barium strontium zirconium oxide (BaSrZr₂O₆) (#121), (100) face, 8.8 Å film by DFT (PBE) -> EA 2.15 eV
GeSi₅N₈ (#82), neutral N-site vacancy (V_N) (next to 1 Ge and 2 Si), 28-atom cell by DFT (PBE) -> average outward displacement of the defect's nearest neighbors -0.084 Å, maximum host-atom displacement 0.341 Å
manganese bismuth telluride (MnBi₂Te₄), neutral Te-site vacancy (V_Te) (next to 3 Mn) in a sheet, under +0.8% of biaxial strain in its plane, 28-atom cell, from the pure elements by SevenNet-l3i5 (machine-learned potential) -> defect formation energy 1.20 eV
Cu2Sb-type MnAlGe (P4/nmm) by DFT (PBE) -> D(E) averaged from about 0.2 eV below to about 0.2 eV above E_F 0.509 states/eV per atom, spin polarization near the Fermi level -6.51 %, maximum atom-resolved spin moment 2.026 μ_B [lab value: ordered moment 1.4 μB (powder, for Mn, neutron diffraction)]
AlIn3 (Pm-3m) by DFT (PBEsol) -> direction-averaged Drude plasma frequency 11.06 eV, direction-averaged ρλ 6.296 10⁻¹⁶ Ω m²
AlIn₃NSb₃ (#160), Se dopant on a N site (Se_N), under +1.2% of biaxial strain in the (0001) plane (on the ordered crystal's own axes), 1 in 4 by PBE+D3(BJ) (remark: doubtful: it includes the strain energy of another functional's geometry) -> substitution energy -1.83 eV
iridium tungsten oxide (IrWO₅) (#38), Mo dopant on a W site (Mo_W), 1 in 4 by r2SCAN meta-GGA -> D(E) averaged from about 0.4 eV below to about 0.4 eV above E_F 0.266 states/eV per atom
scrutinyite (PbO₂), (100) face, 10.1 Å film by HSE06 hybrid DFT -> ionization potential 8.65 eV
CdHgPI (#25), neutral P-on-I antisite (P_I), 32-atom cell by r²SCAN+rVV10 -> calculated largest energy gap near the Fermi level 1.110 eV, calculated HOMO-LUMO gap 0.000 eV
PbS, sheet by DFT (PBEsol) -> calculated band gap E_g 1.39 eV
PtAu (R-3m), neutral Au vacancy, 32-atom cell by r2SCAN meta-GGA -> average outward displacement of the defect's nearest neighbors -0.060 Å, maximum host-atom displacement 0.087 Å
molybdenum nitride (MoN) (#194), neutral O interstitial (Oᵢ), 32-atom cell by DFT (PBE) -> maximum host-atom displacement 0.341 Å
KIn₂Ga₂ intermetallic (#139), (100) face, 11.5 Å film by r2SCAN meta-GGA -> workfunction 3.61 eV
barium lead zirconium oxide (BaPbZr₂O₆) (#25), Al dopant on a Pb site (Al_Pb), 1 in 4 by DFT (PBEsol) (remark: doubtful) -> M_tot per cell 0.105 μ_B, maximum atom-resolved spin moment 0.014 μ_B
LiNaClBr (#160), Se dopant on a Br site (Se_Br), under -1.5% of biaxial strain in the (0001) plane, 1 in 7 by DFT (PBE) -> cell length a 3.893 Å, c 19.92 Å, average distance from the dopant site to its 6 nearest neighbors 2.841 Å, relative change in volume per atom 0.878 %
2H-SiC (P63mc), neutral C vacancy, under +1.5% of biaxial strain in the (0001) plane, 36-atom cell, C-rich by PBE+D4 (remark: doubtful: it includes the strain energy of another functional's geometry) -> defect formation energy 4.99 eV
yttrium scandium indium fluoride (Y₂ScInF₁₂) (#121) by DFT (PBEsol) -> ω_max(Γ) of the simulation cell 651.1 cm⁻¹
indium aluminum antimonide (In₂AlSb₃) (#156), (112̄0) face, 4.5 Å film by DFT (PBE) -> EA 3.58 eV
hafnium titanium silicide (HfTiSi₄) (#13) by DFT (PBEsol) -> cell length a 4.844 Å, b-axis lattice constant 8.688 Å, c 4.841 Å, D_calc 6.326 g/cm^3, nearest-neighbor distance averaged over all atoms 2.554 Å, lattice parameter β (conventional cell) 119.2 °
calcium nitride (Ca₂N), slab model of the (112̄0) surface, about 9 Å thick by DFT (PBEsol) -> cell length a 6.170 Å, b-axis lattice constant 6.669 Å, nearest-neighbor distance averaged over all atoms 2.261 Å, thickness t measured between outermost atomic centres 7.040 Å
In3GaSe4, sheet by HSE06 hybrid DFT (remark: doubtful) -> EA 4.23 eV
wurtzite-derived MgGeN₂, (100) face, 8.3 Å film by HSE03 -> ionization potential 5.49 eV
c-Si by DFT (PBEsol) -> longitudinal sound velocity v_l (polycrystalline) 8.704 km s⁻¹, polycrystalline transverse sound velocity 5.152 km s⁻¹, elastic Debye temperature θ_D 625.1 K [lab value: longitudinal speed of sound 9 km/s (293 K), transverse speed of sound 5.41 km/s, Debye temperature 625 K (diamond type)]
Mg₂SSe (#115) by DFT (PBEsol) -> cell length a 4.099 Å, c 5.784 Å
tetragonal BaNi₂P₄, Ca dopant on a Ba site (Ca_Ba), 1 in 4 by DFT (PBEsol) -> D(E) averaged from about 0.4 eV below to about 0.4 eV above E_F 0.355 states/eV per atom
AsP (C2), sheet, 1 layer by r²SCAN+D3(BJ) -> EA 3.93 eV
In₂SeS (#160) by PBE+D3(BJ) -> hole eff. mass (directional harmonic avg.) 0.212 m0, G_VRH 15.66 GPa, modulus of elasticity (Hill average) 39.63 GPa, elastic stiffness constant C11 69.54 GPa, elastic stiffness constant C12 22.41 GPa
Cd₃Hg₃Se₂STe₃ (#8) by HSE06 hybrid DFT (remark: doubtful: it includes the strain energy of another functional's geometry) -> enthalpy of mixing ΔH_mix from the R3m end members CdHgSeTe and CdHgSTe -0.515 meV/atom
alpha-cristobalite-like CO2 (P41212), (100) surface, 4.1 Å film by DFT (PBE) -> surface energy -0.99 J m⁻²
Ta2NbCN2 (Amm2), (010) surface, 13.8 Å film by DFT (PBEsol) -> D(E) averaged from about 0.2 eV below to about 0.2 eV above E_F 0.407 states/eV per atom
rutile TiO₂, (100) face, 13.9 Å film by r2SCAN meta-GGA (remark: doubtful: it includes the strain energy of another functional's geometry) -> surface energy 0.95 J m⁻² [lab value: TiO2 (rutile, P42/mnm): mean surface energy 2.2 J/m² (calorimetry)]
Sn₂S₃Te (#156), Cl dopant on a S site (Cl_S) (site 2 of 3), 1 in 12 by r²SCAN+D3(BJ) -> substitution energy -0.12 eV